At the r2SCAN+D3(BJ) level, Al₃P₂As(1 0 0) (Pmn2₁) (3.9 Å film) shows an E_vac − E_VBM of 6.16 eV.
At the PBE level, the (11-20) surface of LaTiTaO6 (P312) (10.5 Å film) shows a computed direct gap Eg,dir of 2.968 eV.
According to PBE+D3(BJ), antimony at a substitutional site (Sb_Se) in trigonal Se (5.56% Sb) has a cell length a of 4.070 angstrom, a cell length c of 5.150 angstrom, an average nearest-neighbor distance at the 2-coordinate dopant site of 2.662 angstrom and a volume change per atom of 0.323 %.
At the PBEsol level, HfO₂(1 0 0) (Pca2₁) (5.2 Å film) shows an EA of 3.28 eV. In experiments on HfO2 (phase not stated), the electron affinity is 2.5 eV.
According to r²SCAN, BaPbSO₆(1 1 0) (F-43m) (5.9 Å film) (remark: doubtful: it includes the strain energy of another functional's geometry) has a γ_surf of 0.22 J/m^2.
According to optB88-vdW, C substituting for N (next to 3 Cr and 3 W) in VWCrN3 (P3m1) (16.7% C) has a density of states N(E) averaged over approximately EF ± 0.4 eV of 0.554 states/eV per atom.
At the HSE03 level, TaP (Fdd2) shows a computed Eg of 0.00 eV. Experimentally, TaP (I41md) has a band gap of 0 eV (metallic, no gap).
According to PBEsol, a neutral arsenic-site vacancy (V_As) (site 4 of 7) in In₄Ga₃As₇ (Cm) (42-atom cell, from the pure elements) (remark: doubtful) has an E_f of 2.63 eV.
At the r²SCAN level, ordered Sn₀.₅Si₂.₅N₄ (Pm) shows a mh* (harmonic average over directions) of 1.219 m_e.
At the PET-OMAD-S (machine-learned potential) level, SnGe₂SSe₂ (P3m1) shows a frequency of the lowest Γ-point optical mode (negative values denote imaginary frequencies) of 61.22 cm⁻¹.
At the HSE06@PBE level, ordered CdSe₀.₅S₀.₅ (P-4m2) shows a computed Eg of 1.62 eV.
According to revTPSS, a neutral Hg interstitial in CsHg2 (Fd-3m) (24-atom cell) (remark: doubtful) has a density of states N(E) averaged over approximately EF ± 0.4 eV of 0.655 states/eV per atom.
At the r²SCAN level, a neutral O interstitial in V2H (I41/amd) (24-atom cell) shows a largest displacement of a host atom of 0.315 angstrom.
According to r²SCAN, In₂B₃N₅ (Imm2) has a computed maximum bandgap in the neighbourhood of the Fermi energy of 1.675 eV and a computed energy gap between occupied and unoccupied states of 1.675 eV.
According to PBE, SbAs₃ (R-3m) has a ρ_calc of 5.666 g/cm3, a ⟨dNN⟩ of 2.599 angstrom, a cell length a of 7.914 angstrom, a cell length c of 11.23 angstrom, an average bond length from Sb to its 3 closest atoms of 2.762 angstrom and an average bond length from As to its 3 closest atoms of 2.617 angstrom.
At the LDA level, ZrSnS₄ (Imma) shows a cell length a of 7.196 angstrom, a cell length b of 7.216 angstrom, a cell length c of 10.34 angstrom, a ρ_calc of 4.185 g/cm3, a ⟨dNN⟩ of 2.535 angstrom and a shortest interatomic distance d_min of 2.532 angstrom.
At the rev-vdW-DF2 level, rhombohedral GeSe (R3m) shows a formation energy from the elements of -0.26 eV/atom. When GeSe (Pnma) is measured, the formation enthalpy is -50.3 kJ/mol, or -0.261 eV/atom (298.15 K, fluorine combustion calorimetry).
At the RPBE level, Cu3Au-type MnNi₃(1 1 1) (8.2 Å film) shows an E_vac − EF of 4.59 eV.
At the PBEsol level, a neutral Cu-on-Ge antisite in Cu2ZnGeTe4 (I-42m) (under -0.5% of biaxial strain in the (001) plane (on the ordered crystal's own axes), 32-atom cell, from the pure elements) shows an E_f of 0.44 eV.
According to PBE0@PBE, the (11-20) surface of Zn2STe (R3m) (4.0 Å film) has a computed direct gap Eg,dir of 4.359 eV.
At the PBEsol level, Ag₃Al₄(11-20) (R3m) (5.8 Å film) shows an E_vac − EF of 4.23 eV.
At the HSEsol level, marcasite-type RuP₂(0 1 0) (11.7 Å film) shows a computed direct gap Eg,dir of 1.226 eV.
According to PBE, the (110) surface of TiMoNi4 (C2/m) (7.5 Å film) (remark: doubtful: it includes the strain energy of another functional's geometry) has a γ_surf of 2.90 J/m^2.
At the PBE level, Y₄Sc₂AlInN₈ (P1) shows a formation energy from the elements of -1.35 eV/atom.
At the PBEsol level, Lu2SO2 (Ima2) shows an electron effective mass of 0.45 m_e.
At the GW (G0W0@PBEsol) level, YInZn2Si2N6 (P1) shows a computed Eg of 2.96 eV.
At the PBE level, ordered Sc₀.₈In₀.₂N(1 1 0) (I4/mmm) (4.5 Å film) shows a γ_surf of 1.02 J/m^2.
According to LAK, Zr₃TiCo₄Sb₄ (P-43m) has a mh* (harmonic average over directions) of 1.262 m_e.
According to PBEsol, a (11-20)-oriented slab of ordered In₀.₅Ga₀.₅Sb (about 9 Å thick, with P for the outermost Sb) has an EA of 3.92 eV.
According to PBE, rock-salt KF(0 0 1) (13.5 Å film) has a γ_surf of 0.18 J/m^2.
At the LDA level, rock-salt ZrN(0 0 1) (15.9 Å film) shows an E_vac − EF of 2.73 eV. As measured, ZrN (Fm-3m) has a work function of 3.9 eV.
According to r²SCAN, SiC (Pmma) has a cell length a of 3.011 angstrom, a cell length b of 3.107 angstrom, a cell length c of 9.102 angstrom, a ρ_calc of 3.128 g/cm3, a ⟨dNN⟩ of 1.837 angstrom and a shortest interatomic distance d_min of 1.758 angstrom. As measured, SiC (α (mainly 6H), P63mc) has a density of 3216 kg/m³ (ceramic, hot-pressed, Al-based sintering aid).